According to DFT (PBEsol), a neutral V_S center (site 3 of 4) in ordered Hg0.25Zn0.75S (Pm) (biaxially strained by +2% in the (010) plane ({11-20} in parent hexagonal indices), supercell of 32 atoms) has an average outward displacement of the defect's nearest neighbors of 0.061 angstrom and a maximum host-atom displacement of 0.656 angstrom. Experimentally, SnO2 (P42/mnm) has a volume of 11.91 Å³/atom (diffraction). According to DFT (PBEsol), SnO2 (P3121) has an atomic volume of 17 Å³/atom. When bulk As (orthorhombic, Cmce) is measured, the band gap is 0.3 eV (approximate, electrical gap, conductivity vs temperature). At the LDA (VWN) level, an atomically thin sheet of black arsenic (N = 3 layers) shows a calculated band-gap energy of 0.0 eV. At the r2SCAN meta-GGA level, a neutral Xe_i center in ordered In1.5Ga0.5S3 (R3) (relative to the pure elements, supercell of 30 atoms) (remark: doubtful: it includes the strain energy of another functional's geometry) shows a ΔE_f of 4.2 eV. At the DFT (PBEsol) level, the (001) face of Pb3SSe2 (Immm) (t_film = 19.2 Å) shows a specific surface energy of 0.4 J/m². According to PET-OMat-S+D3(BJ) (machine-learned potential), a neutral V_Mo center (site 2 of 2) in ordered W0.25Mo0.75S1.5Se0.5 (P-6m2) (relative to the pure elements, supercell of 36 atoms) has a ΔE_f of 6.4 eV. Experimentally, SnCl2 (Pnma) has a band gap of 3.9 eV (300 K, diffuse reflectance). According to rev-vdW-DF2, cotunnite-type stannous chloride (Pnma) has a calculated widest gap in the density of states around E_F of 3.064 eV and a calculated occupied-unoccupied gap of 3.064 eV. At the DFT (PBEsol) level, Sb substituting for Ge in LiAlGe (F-43m) (1 in 16) shows an average DOS within approximately ±0.4 eV of the Fermi level of 0.095 states/eV per atom. According to DFT (PBE), ordered Ba0.5Sr0.5Zr0.5Ti0.5O3 (Pmm2) has an electron band mass of 0.68 m_e. According to DFT-LDA, an O_N center (next to 4 Ta and 2 W) in Ta3VW2N6 (Pmm2) (doped with 16.7% oxygen) has an average DOS within approximately ±0.4 eV of the Fermi level of 0.486 states/eV per atom. According to DFT (PBE), the (11-20) face of ordered InAs0.5Sb0.5 (P3m1) (t_film = 9.1 Å) has an IP of 4.9 eV. At the DFT (PBEsol) level, the (010) face of ordered Hf0.5Ti0.5O2 (P21/m) (t_film = 7.7 Å) shows a mean distance to the closest neighbouring atom of 1.852 angstrom, a slab thickness between the outermost nuclei of 6.204 angstrom and a shortest nearest-neighbor distance of 1.796 angstrom. According to DFT (PBE), a neutral Nb_Te center (next to 3 W) in NbWTe4 (P-6m2) (relative to the pure elements, supercell of 24 atoms) (remark: doubtful: it includes the strain energy of another functional's geometry) has a ΔE_f of 2.5 eV. According to LAK, a Zr_Ta center (3-fold site) in Ta3AlC2 MAX phase (doped with 16.7% zirconium) has an average DOS within approximately ±0.4 eV of the Fermi level of 0.274 states/eV per atom. At the DFT (PBEsol) level, Ga substituting for Ge (site 1 of 4) in CoPd2NiGe4 (Pm) (12.5% Ga) shows an average DOS within approximately ±0.4 eV of the Fermi level of 0.338 states/eV per atom. According to PET-MAD-S 1.6 (machine-learned potential), Si4Ge3C (P3m1) (remark: doubtful: the cell and its end members may not have kept one structure) has a ΔH_mix relative to SiC (P63mc) and SiGe (P63mc) of 345.2 meV/atom.